Calculated properties

* AuAlB4 (space group P6/mmm), P = 3 GPa: MS2 density of states within about 0.2 eV of the Fermi level 0.121 states/eV per atom
* Al4Cu3La2Mg (space group P-4m2), -3.6% isotropic strain within the (100) plane: DFT (r2SCAN) density of states within about 0.2 eV of the Fermi level 0.580 states/eV per atom, energy relative to the unstrained cell 24.76 meV/atom, mean in-plane stress, positive in tension -6.053 GPa
* Ni4V3Ta (space group Pmm2): DFT (r2SCAN) density of states within about 0.2 eV of the Fermi level 0.712 states/eV per atom
* Ni (space group Pm-3n): PBEsol+SOC density of states within about 0.2 eV of the Fermi level 2.033 states/eV per atom, largest spin moment on one atom 0.590 μB, largest orbital moment on one atom, in size 0.075 μB; vs experiment: Ni (Fm-3m): ordered moment 0.62 μB (for Ni, neutron scattering)
* Au6NiBi (space group P4/mmm), on the lattice of Pd6NiBi: DFT (PBEsol) density of states within about 0.2 eV of the Fermi level 0.358 states/eV per atom, shear modulus (Hill average) 35.67 GPa, Young's modulus (Hill average) 103.0 GPa, elastic constant C11 327.7 GPa, elastic constant C12 290.3 GPa, elastic constant C13 293.5 GPa
* BaMgIn3 (space group I-4m2), +0.75% uniaxial strain along [100]: DFT (PBEsol) density of states within about 0.2 eV of the Fermi level 0.327 states/eV per atom, energy relative to the unstrained cell 0.190 meV/atom, uniaxial stress, positive in tension 0.438 GPa
* Al4Pd3CoSr2 (space group P-4m2): DFT-LDA density of states within about 0.2 eV of the Fermi level 0.638 states/eV per atom, largest spin moment on one atom 0.000 μB
* CdNbI4 (space group C2/m): HLE17 density of states within about 0.2 eV of the Fermi level 0.924 states/eV per atom
* TaRh2Al5 (space group Cm): DFT (r2SCAN) density of states within about 0.2 eV of the Fermi level 0.306 states/eV per atom
* W2P3 (space group C2/m), on the lattice of W2As3: DFT (r2SCAN) density of states within about 0.2 eV of the Fermi level 0.399 states/eV per atom
* SrCu4Sb4 (space group I4/m): hybrid DFT (HSE06) density of states within about 0.2 eV of the Fermi level 0.292 states/eV per atom
* NbIr2Ge2 (space group I4/mmm), with the lattice vectors of Co2NbGe2: DFT (r2SCAN) density of states within about 0.2 eV of the Fermi level 0.404 states/eV per atom